First-principles data

formula; symmetry; system; functional; remark; result; measured
NaTl2TaO4; Cm; -; r²SCAN; doubtful; electron effective mass m* 0.62 m0; -
rhombohedral ClF6Rb; R-3m, #166; -; optB88-vdW; -; "G_VRH 16.97 GPa; E_VRH 44.17 GPa; single-crystal elastic constant C11 70.08 GPa; single-crystal elastic constant C12 26.86 GPa; single-crystal elastic constant C13 16.94 GPa"; -
cubic PdSrTe; F-43m, #216; -; HSE06; -; E_f -1.27 eV per atom; -
tetragonal AlAs4BGa2; I-42m, #121; -; GFN1-xTB (tight binding); -; lowest ω_opt(Γ) (< 0 if imaginary) 59.93 1/cm; -
tetragonal AlGaN2; P-4m2, #115; 4 + 4 superlattice; r²SCAN; -; "theoretical density 4.744 g/cm³; average nearest-neighbor distance 1.917 Å; lattice constant a 3.139 Å; unit-cell parameter c 17.72 Å; average nearest-neighbor distance around Al (CN = 4) 1.898 Å; average nearest-neighbor distance around Ga (CN = 4) 1.944 Å"; -
trigonal C2SiTi; P3m1, #156; -2% uniaxial strain along [0001]; r²SCAN; -; "E_strained − E_unstrained 2.372 meV atom⁻¹; uniaxial normal stress (compression negative) -3.101 GPa"; -
rhombohedral CaHfO6Sb2; R3, #146; on the lattice of CaSb2TiO6; GGA-PBEsol; -; ε(0) 15.1; -
monoclinic mercury(II) molybdate; C2/c, #15; -; r²SCAN; -; longest Mo–X distance (X = first-shell neighbor) 1.936 Å; -
trigonal H6LiNa2Rh; P-3m1, #164; +0.8% biaxial strain in the (0001) plane; AM05; -; volume per atom 12.0 Å³/atom; -
orthorhombic HgMg3SSe3; Amm2, #38; -; GW (G0W0 from r2SCAN); -; calculated band gap 2.59 eV; -
chalcopyrite copper gallium diselenide; -; +1% biaxial strain in the (100) plane, other dimensions held; r²SCAN; -; "E_strained − E_unstrained 2.065 meV atom⁻¹; mean in-plane stress σ_∥ (positive = tensile) 1.471 GPa"; -
beta-beryllium oxide; -; +4.5% biaxial strain in the (110) plane, other dimensions held; GGA-PBEsol; -; "lowest ω_opt(Γ) (< 0 if imaginary) 199.2 1/cm; average ε_∞ 3.084; directionally averaged long-wavelength refractive index 1.756"; "unstrained BeO (alpha, P63mc): electronic permittivity = 3 (300 K, approximate); unstrained BeO (phase not stated): refractive index = 1.73 (at 589 nm, mean index)"
orthorhombic dicobalt nitride; Pnnm, #58; -; LDA; -; DOS within ~0.2 eV of E_F 0.875 states/eV per atom; -
orthorhombic BrCl3Cs2I2Sn; Fmm2, #42; -; GGA-PBEsol; -; volume per atom 35.9 Å³/atom; -
tetragonal RhTa; P4/mmm, #123; on the lattice of TaPt; HSEsol; -; "DOS within ~0.2 eV of E_F 0.609 states/eV per atom; Fermi-surface average of v_F 8.550 10⁵ m/s"; -
orthorhombic Ca5SSe4; Immm, #71; -; r²SCAN; without LO-TO splitting; highest Γ-point phonon frequency 269 1/cm; -
tetragonal BaGeNi; P4/nmm, #129; -; r²SCAN; -; "e-ph resistivity at 300 K (I ∥ ab) 32.07 μΩ cm; phonon-induced electrical resistivity in the c direction at 300 K 86.71 μΩ cm; electron-phonon interaction constant lambda 0.415; mean free path of electrons at 300 K 6.249 nm"; -
Na2Mg2AsBi; P4mm; -; PET-OMat-S (machine-learned potential); -; bulk elastic modulus 27 GPa; -
scheelite-type barium molybdate; -; -; GGA-PBEsol; -; ε(0) 10.1; static permittivity = 8.6 (polycrystal, microwave dielectric measurement)
monoclinic InNa3O6Tl2; C2/m, #12; -; TASK; -; electron effective mass m* 0.37 m0; -
tetragonal RhSc4Zr; P4/mmm, #123; -; HSE06; -; E_f -0.38 eV per atom; -
trigonal Al2C2TaTi3; P3m1, #156; -; GGA-PBEsol; -; E_f -0.74 eV per atom; -
orthorhombic Ag2Au2La; Immm, #71; -; optB86b-vdW; -; E_f -0.43 eV per atom; -
ScTaTi2P2; I4mm; -; optB88-vdW; -; volume per atom 15.7 Å³/atom; -